Calculated properties

In3GaSe2S2 (R3m), (0001)-plane biaxial strain: +1% | MACE-MPA-0+D3(BJ) (machine-learned potential) | average volume per atom: 27.5 A^3/atom
PtNi3Ge4 (Pm), (001)-plane biaxial strain: +1.5% | PBE | average volume per atom: 14.7 A^3/atom
Ge3Si (P-4m2) | PBEsol | average volume per atom: 22.2 A^3/atom
BaSrHfTiO6 (I-4) | PBEsol | average volume per atom: 13.1 A^3/atom
α-quartz germanium oxide (P3221) | PBEsol | average volume per atom: 13.6 A^3/atom [experimental value: volume 13.53 Å³/atom (diffraction)]
In3GaP4 (P-43m) | rSCAN | average volume per atom: 24.2 A^3/atom
Cd7Al (P4/mmm) | PBEsol | average volume per atom: 20.7 A^3/atom
ZrSeTe (Pm) | PBE+D3(BJ) | average volume per atom: 27.1 A^3/atom
SnGeSi14 (P-42m), +1.5% uniaxial strain along [001] | PBEsol | average volume per atom: 21.1 A^3/atom
AlGa4P3As2 (R3m) | GFN1-xTB (tight binding) | average volume per atom: 22.7 A^3/atom
WMo3 (P2/m), -2.4% uniaxial strain along [001] | PBEsol | average volume per atom: 15.3 A^3/atom
Nb6WC2N5 (P3m1) | PBEsol | average volume per atom: 10.7 A^3/atom
zinc metavanadate (C2), (001)-plane biaxial strain: +1.5% | MACE-MPA-0 (machine-learned potential) | average volume per atom: 15.1 A^3/atom
Ti2SiGe (Pmma) | r2SCAN | average volume per atom: 17.5 A^3/atom
Hf2ZrGeO8 (P-4m2), 1.5 GPa | PET-OMAD-S (machine-learned potential) | average volume per atom: 10.7 A^3/atom
Mo3ReSe8 (Pmm2) | rev-vdW-DF2 | average volume per atom: 20.4 A^3/atom
GdYO3 (P3m1) | MACE-MPA-0+D3(BJ) (machine-learned potential) | average volume per atom: 13.8 A^3/atom
CoZrTa2O8 (P2) | PBE+U | average volume per atom: 12.0 A^3/atom
1T-hafnium(IV) selenide | optB88-vdW | average volume per atom: 25.6 A^3/atom
TaNb3S8 (P2/m), (001)-plane biaxial strain: -1.5% | MACE-MPA-0 (machine-learned potential) (remark: doubtful: it relaxed to a cell whose proportions differ from the given one's by over 8%) | average volume per atom: 20.1 A^3/atom
KMgCO3F (P-6m2) | CHGNet 0.3.0 (machine-learned potential) | average volume per atom: 12.8 A^3/atom
copper(I) chromite (C2/m) | r2SCAN | average volume per atom: 10.8 A^3/atom [experimental value: CuCrO2 (R-3m): volume 10.91 Å³/atom (diffraction)]
kappa-Co3AlC (Pm-3m) | WC | average volume per atom: 10.1 A^3/atom
PbHgO2 (Pmma) | PBE | average volume per atom: 17.0 A^3/atom
InBAs2 (P3m1) | LDA | average volume per atom: 19.8 A^3/atom
high quartz (silicon(IV) oxide), (0001)-plane biaxial strain: -1.2% | PBEsol | average volume per atom: 13.7 A^3/atom [experimental value: unstrained SiO2 (P6222): volume 13.23 Å³/atom (diffraction)]
neodymium monosulfide (Fm-3m) | PBE | average volume per atom: 24.2 A^3/atom [experimental value: volume 23.33 Å³/atom (diffraction)]
3R-molybdenum(IV) sulfide | PET-OMAD-S+D3(BJ) (machine-learned potential) | average volume per atom: 16.2 A^3/atom [experimental value: volume 17.73 Å³/atom (diffraction)]
lead titanium oxide (P63/mmc) | optB88-vdW | average volume per atom: 13.0 A^3/atom [experimental value: PbTiO3 (P4mm): volume 12.63 Å³/atom (diffraction)]
L10 PtZn (P4/mmm) | PET-OMAD-S (machine-learned potential) | average volume per atom: 13.9 A^3/atom [experimental value: volume 14.40 Å³/atom (diffraction)]
Sr2FeTaO6 (P4/mmm), +0.5% [100] uniaxial strain | PBEsol | average volume per atom: 12.4 A^3/atom [experimental value: unstrained Sr2FeTaO6 (P21/c): volume 12.57 Å³/atom (diffraction)]
cubic perovskite barium zirconium oxide, (111)-plane biaxial strain: +2% | PBEsol | average volume per atom: 15.0 A^3/atom [experimental value: unstrained BaZrO3 (Pm-3m): volume 14.73 Å³/atom (diffraction)]